First-principles data

Calculations on ScN in P63mc (on the lattice of InN) with SevenNet-l3i5 (machine-learned potential) yield an incompressibility of 95 GPa. In the lab, ScN (Fm-3m) shows a bulk modulus of 221 GPa (powder, synchrotron XRD in a diamond anvil cell to 53.9 GPa).

With PBE+U, we obtain for GdPt3In5Ga in #59 a volume per atom of 21.7 Å^3/atom.

Calculations on Mg2Cd2ZnHgTe6 in #5 ((100) biaxial strain, ε∥ = +1%, ε⊥ = 0) with DFT-LDA yield an effective mass of electrons of 0.08 m0.

With PET-OMat-S (machine-learned potential), we obtain for CoCu in P-6m2 (-0.8% uniaxial strain along [11-20]) a ΔE vs. the undeformed cell of 0.504 meV/atom and a stress along the uniaxial loading direction (positive for tension) of -1.750 GPa.

Calculations on Mo2PtAg in #25 with revPBE yield an electronic DOS in a window of about ±0.2 eV centered on the Fermi energy of 0.568 states/eV per atom.

Calculations on SnAs2CSe5 in #156 with rev-vdW-DF2 yield a ΔHf of 0.34 eV atom⁻¹.

Calculations on MoAg in #11 with PET-OMat-S (machine-learned potential) yield a lowest zone-centre optic mode frequency (negative when imaginary) of 93.94 cm⁻¹.

With GGA-PBEsol, we obtain for MgCu3O4 in Pm a volume per atom of 11.1 Å^3/atom.

Calculations on ordered AlP0.375As0.625 in #6 ([001] axis strained uniaxially by -1.2%) with GGA-PBEsol yield a lowest zone-centre optic mode frequency (negative when imaginary) of 60.39 cm⁻¹.

With GW (G₀W₀@PBE), we obtain for ordered W0.5Mo0.5Se2 in #187 (+1.2% (0001) biaxial strain) (remark: doubtful) a calculated E_gap of 1.20 eV. In the lab, W0.5Mo0.5Se2 (monolayer, P63/mmc) shows an optical gap of 1.57 eV (monolayer, 300 K, photoluminescence).

With GGA-PBE, we obtain for WAl4 in #87 (+2.4% (100) biaxial strain) (remark: doubtful: the cells may differ in a second way, such as a distortion that only some of them made, so their differences needn't come from the stated change) a volume per atom of 15.6 Å^3/atom.

With SevenNet-0 (machine-learned potential), we obtain for CoRh2Ni3Al6 in #25 a ΔHf of -0.79 eV atom⁻¹.

With revPBE, we obtain for a nanosheet of BiNbS2Se2 (under an in-plane biaxial strain of +4.5%) (remark: doubtful) an IP of 5.98 eV.

Calculations on Rb2MgZnH6 in Fm-3m with PET-OMat-S (machine-learned potential) yield a ΔHf of -0.13 eV atom⁻¹.

Calculations on Li2BiSbO6 in #83 (at 12 GPa) with HSEsol yield a calculated smallest direct gap of 1.951 eV.

Calculations on CoCuIn2 in #123 with r²SCAN (remark: not the ground state; doubtful: it includes the strain energy of another functional's geometry) yield a ΔHf of 0.14 eV atom⁻¹.

With GGA-PBE, we obtain for Al3SbAs2 in #156 (-4.5% (0001) biaxial strain) an out-of-plane strain ε⊥ for the (0001) orientation of 2.363 %.

Calculations on Ni4N in #215 (+2% (001) biaxial strain) with GGA-PBE yield a volume per atom of 10.9 Å^3/atom.

Calculations on ordered ZnSe0.4Te0.6 in #119 (+3% strain along [001], no Poisson relaxation) with GGA-PBE yield a ΔE vs. the undeformed cell of 4.568 meV/atom and a stress along the uniaxial loading direction (positive for tension) of 1.944 GPa.

Calculations on NiAs-type SnCu ([0001] axis strained uniaxially by +2.25%) with GGA-PBEsol (remark: doubtful) yield a ΔE vs. the undeformed cell of 4.766 meV/atom.

With GGA-PBE, we obtain for ordered Rb0.5K0.5Br0.5I0.5 in #123 (+2.4% (001) biaxial strain) a lowest zone-centre optic mode frequency (negative when imaginary) of 28.36 cm⁻¹, a mean clamped-ion dielectric constant of 2.561, a static refractive index n(0) averaged over directions of 1.600 and a signed birefringence (nε − nω) of 0.005.

Calculations on B2 RuGa in Pm-3m with revTPSS yield an electronic DOS in a window of about ±0.2 eV centered on the Fermi energy of 0.859 states/eV per atom, an avg. Fermi velocity vF of 4.957 10⁵ m/s, a ħω_p (directional average) of 7.538 eV and a mean ρ0 × λ over crystal directions of 5.721 10⁻¹⁶ Ω m².

Calculations on V9Ga8Al4 in #12 with GGA-PBE yield a volume per atom of 15.5 Å^3/atom.

Calculations on Bi2RuAlO6 in Fm-3m (at 8 GPa) with DFT-LDA yield a calculated E_gap of 0.00 eV.